First-principles data

Formula; Space group; System; Functional; Remark; Result; experiment
GaP; -; (1 1 0) slab, t_film = 9.7 Å; r²SCAN; -; CBM depth below vacuum 4.3 eV; electron affinity 3.74 eV ((110) face, photoemission ionisation energy less the band gap)
D023 ZrAl3; I4/mmm; (100) surface, 10.0 Å film; GGA-PBE; -; E_surf 1.7 J/m^2; -
Si₄C₃Ge; Pmm2, orthorhombic; neutral Ge vacancy, 32-atom cell, chemical potentials of the pure elements; PET-OMAD-S (machine-learned potential); -; formation energy 0.2 eV; -
Ge₄S₇Se; R3m, rhombohedral; neutral Ge vacancy (next to 6 S), supercell size: 24 atoms; GGA-PBE; doubtful: the moment doesn't fit the electron count, so bands are partly filled on this k-mesh; "total spin moment per cell 1.665 μ_B; highest spin magnetic moment among all atomic sites 0.164 μ_B"; -
Mg4ZnO5; C2/m; -; MACE-MPA-0 (machine-learned potential); -; "Voigt–Reuss–Hill shear modulus 99.84 GPa; isotropic Young's modulus in the Voigt–Reuss–Hill (VRH) scheme 245.7 GPa; isotropic Poisson ratio (VRH) 0.231; polycrystalline longitudinal sound velocity 8.302 km/s; aggregate shear-wave velocity V_S 4.913 km/s; Θ_D (elastic) 758.7 K"; -
NiCoB₂; C2/m, monoclinic; -; MACE-MPA-0 (machine-learned potential); -; volume per atom 8 Å³/atom; -
rock-salt ZnO; -; -; GGA-PBE; -; "unit-cell parameter a 4.326 angstrom; crystallographic density D_x 6.676 g/cm3; ⟨d_NN⟩ 2.163 angstrom; minimum interatomic distance 2.163 angstrom"; a = 4.275 Å (rocksalt, high-pressure phase, zero-pressure cell, X-ray diffraction), density 6.91 g/cm³ (rock salt)
WSi2; -; (0001) film, about 9 Å thick, with As for the outermost Si; RPBE; -; DOS within ~0.2 eV of E_F 0.624 states/eV per atom; -
HfZr2Ti3H6; Pm; -; SevenNet-l3i5 (machine-learned potential); -; bulk elastic modulus 125 GPa; -
NbCrC₂; -; (11-20) film, approximately 7 Å thick, indexed in the unit cell of the ordered structure; GGA-PBE; doubtful; "unit-cell parameter a 5.028 angstrom; b-axis lattice constant 5.476 angstrom; ⟨d_NN⟩ 2.001 angstrom; out-of-plane distance between the outermost atoms 5.899 angstrom"; -
Mg6P2SbAs; C2/m; -; GGA-PBE; -; volume per atom 24 Å³/atom; -
CrAgSe₂; R3m, rhombohedral; neutral F interstitial, 28-atom simulation cell, +1% equibiaxial strain parallel to (0001); GGA-PBE; -; "total spin moment per cell 20 μ_B; highest spin magnetic moment among all atomic sites 2.801 μ_B"; -
NbTaP₂O₁₀; P4mm, tetragonal; -; r²SCAN; -; volume per atom 12 Å³/atom; -
Cd2SeTe; P3m1; -; bond-order (force field); -; volume per atom 31 Å³/atom; -
SnHfS₄; C2/m, monoclinic; Al-on-Sn substitution, dopant: Al, 16.7%; vdW-DF; doubtful; DOS within ~0.4 eV of E_F 0.198 states/eV per atom; -
HfSiC₂; P3m1, trigonal; As-on-C substitution (next to 1 Si), 1/16 substitution; LAK; -; "total spin moment per cell 1 μ_B; highest spin magnetic moment among all atomic sites 0.155 μ_B"; -
ZrNbF6; Fm-3m; Sc substituting for Zr, 1 in 4; GGA-PBE; -; energy of substitution -2.1 eV; -
ZnMgO₂; P3m1, trigonal; Mn-on-Zn substitution (site 3 of 3), dopant: Mn, 11.1%; GGA-PBEsol; -; "total spin moment per cell 5 μ_B; highest spin magnetic moment among all atomic sites 3.834 μ_B"; -
TiSb₂; I4/mcm, tetragonal; neutral Sb vacancy, supercell size: 24 atoms, chemical potential limit: Ti-rich; r²SCAN; -; formation energy 1.6 eV; -
B3Sb2As; Imm2; (100) surface, 7.2 Å film; optB86b-vdW; -; ionization potential 5.1 eV; -
Co₂MgO₄; Fd3̄m, cubic; neutral Co vacancy, 28-atom cell, chemical potentials of the pure elements; GGA-PBEsol; doubtful: it includes the strain energy of another functional's geometry; formation energy 3.2 eV; -
BiSb₇Te₁₂; R3m, rhombohedral; sheet, 2-layer; HSE03; -; computed band gap 0.6 eV; -
W₂B; I4/mcm, tetragonal; (1 0 1) slab, t_film = 7.2 Å; LDA; doubtful: it includes the strain energy of another functional's geometry; E_surf 3.9 J/m^2; -
TiHfSrBaO₆; I4̄, tetragonal; Sb-on-Ti substitution, 1/4 substitution; GGA-PBEsol; -; energy of substitution 6.1 eV; -